Sr3CaCu2 in P4/mmm | WC | V/N: 31.4 Å3/atom
AlAsGeSe in P3m1, at the lattice parameters of AlAsSiSe | r2SCAN+D3(BJ) | lowest Γ-point phonon frequency excluding acoustic modes (imaginary reported as negative): 61.91 cm^-1
Zr2TiCu2In3 in Amm2 | DFT (PBEsol) | near-Fermi-level density of states (DOS, window half-width ≈ 0.2 eV): 0.769 states/eV per atom | degree of spin polarisation around EF: -10.25 % | largest single-site spin moment (m_max): 0.229 μB
AlGeO3 in P-31m | MACE-MPA-0 (machine-learned potential) (remark: without LO-TO splitting) | highest Γ-point phonon frequency: 713 cm^-1
aluminum antimonide in P6_3/mmc, +1% biaxial strain parallel to (0001) | MACE-MPA-0 (machine-learned potential) | strain energy per atom: 0.710 meV per atom | mean in-plane stress σ∥ (positive = tensile): 0.476 GPa
MgBeGe2As4 in I-4 | rVV10 | V/N: 23.3 Å3/atom
AuGaSSe in R3m | r2SCAN+D3(BJ) (remark: without LO-TO splitting) | highest Γ-point phonon frequency: 303 cm^-1
BaSi2 in P4332 | DFT (PBEsol) | V/N: 24.6 Å3/atom; vs experimental value: BaSi2 (P-3m1): volume = 25.20 Å³/atom (diffraction)
hcp nickel, sheared by +3% between the [1-100] and [11-20] axes | r2SCAN meta-GGA | average nearest-neighbour interatomic distance: 2.411 angstrom | shortest Ni nearest-neighbour distance: 2.411 angstrom | maximum distance from Ni to its first-shell neighbors: 2.485 angstrom
MgCN2 in P63/mmc | DFT-LDA (remark: doubtful: it includes the strain energy of another functional's geometry) | E_f: -0.81 eV per atom; vs experimental value: MgCN2 (R-3m): formation enthalpy = -61 kcal/mol (298 K)
HfNbCr4 in F-43m, biaxially strained by +3% in the (110) plane, cell otherwise fixed | DFT-LDA | near-Fermi-level density of states (DOS, window half-width ≈ 0.2 eV): 0.722 states/eV per atom
NbNi in Cmcm | MACE-MPA-0 (machine-learned potential) | E_f: -0.17 eV per atom; vs experimental value: NbNi (phase not stated): formation enthalpy = -45.2 kJ/mol